DFT results

Formula & Space group & Functional & Remark & top zone-centre optical mode [cm^-1] & measured \\
\hline
Zn$_3$PdRh$_2$ & P4/mmm, tetragonal & PBEsol & without LO-TO splitting & 232 & - \\
SnPtCa & P$\bar{6}$2m, hexagonal & PBEsol & without LO-TO splitting & 214 & - \\
KCd2F5 & Immm & PBEsol & without LO-TO splitting & 449 & - \\
Ni$_2$Co$_3$Fe$_2$ & C2/m, monoclinic & EAM (force field) & without LO-TO splitting & 289 & - \\
Ge5Si3C2 & Imm2 & PET-OMAD-S (machine-learned potential) & without LO-TO splitting & 583 & - \\
Zn$_4$Ag$_4$Au$_5$ & I4/m, tetragonal & PET-OMat-S (machine-learned potential) & without LO-TO splitting & 161 & - \\
WTiN & I4$_1$md, tetragonal & PBEsol & without LO-TO splitting & 650 & - \\
ZrGeO4 & I41/amd & rigid-ion Morse (force field) & without LO-TO splitting & 1042 & ZrGeO4 (I41/a): highest zone-centre phonon 802 cm⁻¹ (powder, Raman spectroscopy) \\